Computed values

r2SCAN+rVV10 predicts that Ti2Ru intermetallic in #164 has a density of states within about 0.2 eV of the Fermi level of 0.617 states/eV per atom, a spin polarisation near the Fermi level of 6.12 % and a largest spin moment on one atom of 1.264 μB. DFT (r2SCAN) predicts that Ge3C in #160 (-1.5% axial strain in the [11-20] direction) has a volume of 17.1 Å³ per atom. Measurements on LiAsO3 (R-3) find a volume of 9.48 Å³/atom (diffraction). hybrid DFT (HSE06) gives ilmenite-type LiAsO3 in #148 a volume of 9.5 Å³ per atom. DFT-LDA gives NbRuNiAl intermetallic in #119 (at 8 GPa) a volume of 13.0 Å³ per atom.